Compound	Symmetry	System	Functional	Remark	Result	expt.
SrCu2O3	Cmmm, no. 65	at 1.5 GPa	LDA	without LO-TO splitting	highest optical phonon frequency at Γ 630 1/cm	-
Ca2TeSe	P4mm	P4mm order with 50% unlike pairs	MACE-MPA-0 (machine-learned potential)	-	E − E(P4/nmm ordering) 6.661 meV per atom	-
Li2FeO3	C2/m, no. 12	+1% biaxial strain in the (001) plane	PBEsol	-	V/N 8.1 Å³/atom	-
HfZr2TiO8	Pm, no. 6	+3% biaxial strain in the (001) plane	HSE03	-	calculated band-gap energy 4.53 eV	-
Fe2Co	Fmmm, no. 69	-0.75% biaxial strain in the (010) plane	MEAM (force field)	-	V/N 11.4 Å³/atom	-
wurtzite CdSe	-	-	r²SCAN	-	V/N 28.9 Å³/atom	volume 28.05 Å³/atom (diffraction)
Li2FeV3O10	Pm	-	r²SCAN	-	largest local spin magnetic moment μ_spin 3.920 μB	-
Fe2PtNi	Pmm2	-	PET-OMat-S (machine-learned potential)	-	formation energy -0.15 eV per atom	-
In2VPO8	Amm2, no. 38	+2.4% biaxial strain in the (001) plane	PBEsol	-	hole effective mass (harmonic mean over directions) 1.622 m0; strain energy per atom 8.403 meV per atom; mean in-plane normal stress in the tension-positive convention 4.486 GPa	-
Na2Al2SiSn	P4mm, no. 99	-	PBE	-	formation energy -0.10 eV per atom	-
Co3Ag	Imm2, no. 44	-	WC	-	net magnetic moment μ 1.24 Bohr magnetons per atom	-
Cs2HfVBr6	P-3m1, no. 164	-	PET-OMat-S (machine-learned potential)	-	polycrystalline shear modulus in the Voigt-Reuss-Hill approximation 7.93 GPa; E_VRH 19.85 GPa; elastic modulus C11 21.14 GPa; elastic modulus C12 6.07 GPa; elastic modulus C13 9.77 GPa; elastic modulus C33 28.83 GPa	-